Calculated properties

PBEsol predicts that tetragonal Mg₂SeTe (I-42d) has a volume of 29.5 A^3/atom.
PBEsol gives hexagonal AsCa₂Cu₂Sb (P-6m2) a volume of 21.0 A^3/atom.
PBEsol gives Cr2Ta2C3 (C2/m) a volume of 10.7 A^3/atom.
PET-MAD-S 1.6 (machine-learned potential) predicts that monoclinic Mg₂Nb₂O₇ (C2/m) has a volume of 13.5 A^3/atom.
MACE-MPA-0 (machine-learned potential) gives monoclinic Cr₂Nb₂Ti₃ (C2/m) a volume of 15.8 A^3/atom.
r2SCAN predicts that Mg2SiGeO6 (C2/m) has a volume of 8.6 A^3/atom.
SevenNet-l3i5 (machine-learned potential) predicts that orthorhombic AgAl₄Au₃O₈ (Imm2) has a volume of 11.5 A^3/atom.
PET-MAD-S 1.6+D3(BJ) (machine-learned potential) predicts that rhombohedral magnesium hexafluorostannate (MgSnF₆) (R-3) (remark: doubtful: it relaxed to a cell whose proportions differ from the given one's by over 8%) has a volume of 12.8 A^3/atom.
PBEsol predicts that tetragonal Ba₂H₄Ni (I4/mmm) has a volume of 16.3 A^3/atom.
r2SCAN gives monoclinic C₄MoTi₃ (C2/m) a volume of 10.1 A^3/atom.
r2SCAN gives Pt4Zn2CdAl (Amm2) a volume of 15.0 A^3/atom.
HSE06 gives trigonal Nb₃O₁₅Sr₅V (P3m1) a volume of 12.9 A^3/atom.
r²SCAN+D3(BJ) gives monoclinic GeO₄Ti (C2/m) a volume of 10.8 A^3/atom.
PBEsol gives tetragonal Ni₂SnY₂ (P4/mbm) a volume of 19.1 A^3/atom.
PBEsol gives tetragonal Al₈CoMn₃Ni₄ (I4/mmm) a volume of 11.9 A^3/atom.
r²SCAN+SOC predicts that tetragonal AuPdTi₃Zr (I4/mmm) has a volume of 17.5 A^3/atom.
MACE-MPA-0 (machine-learned potential) gives monoclinic AsSc₅Se₅ (C2/m) a volume of 22.1 A^3/atom.
PBEsol gives monoclinic As₂Ba₂Mn₂N (C2/m) a volume of 20.0 A^3/atom.
PET-OMAD-S (machine-learned potential) predicts that tetragonal Au₃InSn₄Sr₂ (P-4m2) has a volume of 25.2 A^3/atom.
Measurements on Ag3AsS4 (Pmn21) find a volume of 22.33 Å³/atom (diffraction). PBEsol gives tetragonal silver thioarsenate (Ag₃AsS₄) (I-42m) a volume of 21.9 A^3/atom.
r2SCAN predicts that tetragonal Ag₄Ca₅Pd (P4/mmm) has a volume of 24.2 A^3/atom.
PBEsol predicts that monoclinic AuCaZn₂ (P2₁/m) has a volume of 19.0 A^3/atom.
rVV10 gives trigonal CaMn₂O₈ (P-3m1) a volume of 14.5 A^3/atom.
HSE06 predicts that Sr4TaSbN2O6 (Amm2) has a volume of 14.7 A^3/atom.
Experimentally, Sb2Se3 (Pnma) has a volume of 27.09 Å³/atom (diffraction). BEEF-vdW predicts that monoclinic antimony triselenide (Sb₂Se₃) (C2/m) has a volume of 29.9 A^3/atom.
r2SCAN gives orthorhombic AgGaSr₂ (Amm2) a volume of 31.6 A^3/atom.
r²SCAN+rVV10 gives CuGaOS (P21/c) a volume of 16.4 A^3/atom.
EAM (force field) gives orthorhombic MoTa₃W₂ (Cmmm) a volume of 16.8 A^3/atom.
HSE06 gives ZnHfN2 (I-42d) a volume of 13.6 A^3/atom.
PBEsol predicts that orthorhombic AlPt₂Sc₃ (Immm) has a volume of 18.5 A^3/atom.
In the lab, AgNbRb2S4 (Fddd) shows a volume of 29.60 Å³/atom (diffraction). r2SCAN predicts that orthorhombic AgNbRb₂S₄ (Fddd) has a volume of 30.2 A^3/atom.
PBEsol predicts that orthorhombic Al₂As₄In₃P (Imm2) has a volume of 25.3 A^3/atom.